CdZnSeTe in Pmm2; r2SCAN meta-GGA; volume 28 Å³ per atom
NiCoMnGe in #216; PET-OMat-S (machine-learned potential); elastic constant C11 151.7 GPa; elastic constant C12 168.3 GPa; elastic constant C44 101.8 GPa
AuNi₂Mn in #25; DFT-LDA (remark: doubtful: it includes the strain energy of another functional's geometry); energy of formation 0.2 eV per atom
FeNi in #74; DFT (PBEsol); volume 11 Å³ per atom [expt.: FeNi (P4/mmm): volume = 11.49 Å³/atom (diffraction)]
2H-SiC, -0.75% biaxial strain in the (10-10) plane; Vashishta (force field); energy relative to the unstrained cell 1.560 meV/atom; mean in-plane stress, positive in tension -3.300 GPa
GaCuRu in #107; PET-OMAD-S (machine-learned potential); bulk modulus 183 GPa
ZrTiGe2 in P-6m2, started as P-6m2; DFT-LDA; energy of formation -0.7 eV per atom
Al₂GaInSb₄ in #25, at 2 GPa; DFT (PBEsol); longest distance from Sb to its first shell of neighbours 2.776 Å; change in volume -3.564 %
Cu₈SbAs₃ in #38, +1% biaxial strain in the (010) plane; DFT-LDA; density of states within about 0.4 eV of the Fermi level 0.320 states/eV per atom
NiRu₅ in #164; SevenNet-l3i5 (machine-learned potential); bulk modulus 264 GPa
LaVO3 in Pm-3m; DFT (PBEsol) (remark: not the ground state; doubtful); spin polarisation near the Fermi level 23.22 %; largest spin moment on one atom 0.483 μB [expt.: LaVO3 (phase not stated): ordered moment = 1.31 μB (for V, 4.2 K)]
Co₂MoNbSi₂ in #31; DFT (PBEsol); volume 13 Å³ per atom
BiAgCs₂Cl₆ in #225, at 4 GPa; DFT (PBE); volume 29 Å³ per atom [expt.: BiAgCs2Cl6 (Fm-3m) at ambient pressure: volume = 31.43 Å³/atom (293 K, diffraction)]
Re₃VP₄ in #25; DFT-LDA; density of states within about 0.2 eV of the Fermi level 0.415 states/eV per atom
Al₂InBP₄ in #156, -0.75% uniaxial strain along [0001]; r2SCAN meta-GGA; lattice constant a 3.780 Å; lattice constant c 12.59 Å; density 3.236 g/cm³; mean distance to the nearest neighbour 2.249 Å; shortest distance from Al to its first shell of neighbours 2.325 Å; longest distance from Al to its first shell of neighbours 2.368 Å
Fe₃Si in #221; DFT (PBEsol); mean Fermi velocity 2.342 10⁵ m/s; largest spin moment on one atom 2.095 μB [expt.: Fe3Si (DO3 ordered, Fm-3m): ordered moment = 1.35 μB (for Fe, polarized neutron diffraction)]
GeSi₂O₆ in #21, +1% uniaxial strain along [001]; DFT-LDA; energy relative to the unstrained cell 0.301 meV/atom; uniaxial stress, positive in tension 0.788 GPa
GeSi₇ in #160, on the lattice of SnSi7; DFT (PBEsol) (remark: without LO-TO splitting); top optical phonon 472 cm⁻¹
NaCl-type CdS; revPBE; volume 21 Å³ per atom [expt.: CdS (F-43m): volume = 24.81 Å³/atom (diffraction)]
KNbO3 in Pm-3m, -0.75% biaxial strain in the (110) plane; WC; computed band gap 1.5 eV
PbPdK₂O₄ in #119; DFT (PBEsol); volume 15 Å³ per atom
SnGeTe₂ in #166, -1% biaxial strain in the (11-20) plane; DFT (PBEsol) (remark: doubtful: the gap is so narrow that the bands may be crossed or inverted); computed smallest direct gap 0.063 eV
SnSSe in Imma; HSE06@PBE; computed band gap 1.0 eV [expt.: SnSSe (alloy, P-3m1): band gap = 1.59 eV (nanostructure, diffuse reflectance)]
Sb2Te3, sheet, +6% biaxial strain in its plane; r2SCAN+D3(BJ); electron affinity 5.1 eV